r2SCAN meta-GGA gives Y2Ni2Te (space group P-6m2) a volume of 22.2 Å³/atom. r2SCAN meta-GGA predicts that ScZrRuCu (space group P4mm) has a volume of 17.1 Å³/atom. MACE-MPA-0 (machine-learned potential) predicts that ScZn2SbO6 (space group R3) (+3.6% uniaxial deformation along [0001]) has a volume of 11.7 Å³/atom. HSE06 hybrid DFT predicts that YNbO4 (yttrium niobate) (space group P2/c) has a volume of 12.1 Å³/atom. Experiment gives YNbO4 (C2/c) a volume of 12.22 Å³/atom (diffraction).